{"compound": "PtPd3Ge2Si2", "space_group": "Amm2, #38", "method": "r2SCAN meta-GGA", "electron-phonon coupling parameter": 0.252, "electron MFP at 300 K [nm]": 15.96}
{"compound": "TaHf2Mo3Al2", "space_group": "C2, #5", "method": "DFT (PBEsol)", "remark": "doubtful", "electron-phonon coupling parameter": 1.793, "electron MFP at 300 K [nm]": 0.947}
{"compound": "ordered Mg0.5Zn0.5Rh", "space_group": "Fm-3m, #225", "method": "r2SCAN meta-GGA", "electron-phonon coupling parameter": 0.240, "electron MFP at 300 K [nm]": 13.69}
{"compound": "Ba2Cu3P", "space_group": "Pmm2, #25", "method": "r2SCAN meta-GGA", "electron-phonon coupling parameter": 0.335, "electron MFP at 300 K [nm]": 6.536}
{"compound": "iridium", "system": "+1.6% uniaxial strain along [110]", "experimental value": "unstrained Ir (Fm-3m): electron–phonon coupling constant 0.34 (by McMillan's formula, inverted McMillan formula from Tc and the Debye temperature)", "method": "r2SCAN meta-GGA", "electron-phonon coupling parameter": 0.443, "electron MFP at 300 K [nm]": 8.163}
{"compound": "CaYCuAg", "space_group": "F-43m", "system": "on the lattice of CaYAuAg", "method": "DFT (PBEsol)", "electron-phonon coupling parameter": 0.469, "electron MFP at 300 K [nm]": 5.592}
{"compound": "titanium(III) nitride", "method": "r2SCAN meta-GGA", "electron-phonon coupling parameter": 0.756, "electron MFP at 300 K [nm]": 3.756}
{"compound": "Ti2W3C5", "space_group": "Amm2, #38", "method": "r2SCAN meta-GGA", "remark": "doubtful", "electron-phonon coupling parameter": 1.231, "electron MFP at 300 K [nm]": 1.236}
{"compound": "ZrV2C", "space_group": "Cmcm, #63", "system": "on the lattice of NbV2C", "method": "r2SCAN meta-GGA", "electron-phonon coupling parameter": 0.370, "electron MFP at 300 K [nm]": 4.969}
{"compound": "TiVW2", "space_group": "Cmmm, #65", "method": "r2SCAN meta-GGA", "electron-phonon coupling parameter": 0.700, "electron MFP at 300 K [nm]": 4.126}
{"compound": "VZn", "space_group": "P21/m, #11", "system": "on the lattice of VCu", "method": "DFT (PBEsol)", "electron-phonon coupling parameter": 0.560, "electron MFP at 300 K [nm]": 3.389}
{"compound": "TiAu5", "space_group": "P-62m, #189", "method": "DFT (PBEsol)", "remark": "doubtful", "electron-phonon coupling parameter": 0.344}